Computed values

Crystal & Space group & Case & Theory & Remark & Result & expt. \\
\hline
Mn2PBr & R-3m & - & DFT-PBE & - & net magnetic moment μ 0.0 μ_B/atom & - \\
Cd3S2Se & I-4m2 & - & MACE-MPA-0 (machine-learned potential) & - & average volume per atom 28 Å³ per atom & - \\
Ba2SbVO6 & P4/mmm & FM spin arrangement & LAK & - & net magnetic moment μ 0.2 μ_B/atom & - \\
Sc4Se3Te3 & - & two-dimensional (2D) nanosheet & revTPSS & - & electron affinity 4.9 eV & - \\
ruthenium tetroxide & C2/c & P = 4 GPa & r²SCAN+D3(BJ) & - & average volume per atom 13 Å³ per atom & - \\
Ga2NBr & P-6m2 & - & rVV10 & - & hole eff. mass (directional harmonic avg.) 1.492 m_e & - \\
MnFeCo3Ni3 & Pmmm & - & DFT (LDA) & - & density of states N(E) averaged over approximately E_F ± 0.2 eV 1.294 states/eV per atom; spin polarization near the Fermi level 21.49 %; largest on-site spin moment 2.509 μ_B & - \\
SnGeBi4Te8 & - & two-dimensional (2D) nanosheet & DFT-PBE & - & cell parameter a 4.413 Å; b-axis length 7.663 Å; mean nearest-neighbour distance 3.070 Å; separation of the outermost nuclei along the surface normal 11.22 Å; minimum distance from Bi to its nearest neighbors 3.061 Å; maximum first-shell Bi–neighbour separation r_max 3.345 Å & - \\
wurtzite SiGe & P63mc & -1.2% uniaxial strain parallel to [0001] & DFT (LDA) & - & average volume per atom 20 Å³ per atom & - \\
MnFeCo3Pd3 & P4mm & - & PET-OMat-S (machine-learned potential) & - & elastic stiffness constant C44 99.16 GPa; polycrystalline Poisson's ratio ν (Hill average) 0.305; longitudinal sound speed in the polycrystalline material 4.849 km s⁻¹; isotropic aggregate V_S 2.569 km s⁻¹; θ_D from elastic constants 362.9 K & - \\
CsTlP2S6 & Imm2 & -1.2% biaxial strain in the (100) plane & DFT-PBEsol & - & cell parameter a 7.105 Å; b-axis length 8.954 Å; c lattice constant 8.260 Å; ρ 3.739 g/cm3; mean nearest-neighbour distance 2.291 Å; minimum distance from S to its nearest neighbors 1.981 Å & - \\
ZrTiGe2Si2 & F222 & - & DFT-PBE & - & average volume per atom 16 Å³ per atom & - \\
TiSnS4 & I-4m2 & - & DFT-PBE & - & average electron effective mass 0.58 m_e & - \\
ScNbFe4 & P-6m2 & - & PET-OMat-S (machine-learned potential) & - & wavenumber of the lowest-lying optical phonon at the Brillouin zone centre (negative if imaginary) 92.35 cm^-1 & - \\
In6WO12 & R-3 & +1% uniaxial strain along [1-100] & PW91 & - & theoretical electronic band gap 1.9 eV & - \\
RuCoNi2Ge4 & Pm & (001) plane strained biaxially by -1.5% & DFT-PBEsol & - & density of states N(E) averaged over approximately E_F ± 0.4 eV 0.411 states/eV per atom; strain-induced change in total energy 5.897 meV/atom; mean in-plane stress (negative in compression) -4.825 GPa & - \\
AgSnFe2F9 & C2/c & - & PBE+U & - & net magnetic moment μ 0.0 μ_B/atom & - \\
BaCa3O4 & C2/m & (010) plane strained biaxially by -1.5% & PBE+D3(BJ) & - & average volume per atom 16 Å³ per atom & - \\
W2NbCN2 & Cm & 56% unlike-species pairs, Cm ordering & DFT-PBE & - & average volume per atom 11 Å³ per atom & - \\
L12 TaCo3 & - & P = 1.5 GPa & DFT-PBE & - & average volume per atom 12 Å³ per atom & TaCo3 (Pm-3m) at ambient pressure: volume 12.36 Å³/atom (diffraction) \\
YGaAlN3 & P3m1 & - & hybrid DFT (HSE06) & - & theoretical direct band gap 2.913 eV & - \\
InAl3C3 & P-6m2 & -0.75% uniaxial strain parallel to [1-100] & DFT-PBEsol & - & density of states N(E) averaged over approximately E_F ± 0.2 eV 0.274 states/eV per atom; strain-induced change in total energy 0.344 meV/atom; σ (uniaxial, tension positive) -0.980 GPa & - \\
TaNbS2Se2 & P3m1 & - & PBE+D3(BJ) & - & ρ 6.831 g/cm3; mean nearest-neighbour distance 2.508 Å; cell parameter a 3.360 Å; c lattice constant 12.33 Å; average distance from the Nb site to its 6 nearest neighbors 2.529 Å & - \\
Si2CGe & I-42d & (001) plane strained biaxially by +2% & GFN1-xTB (tight binding) & without LO-TO splitting & highest-frequency Γ mode without LO–TO splitting 533 cm^-1 & - \\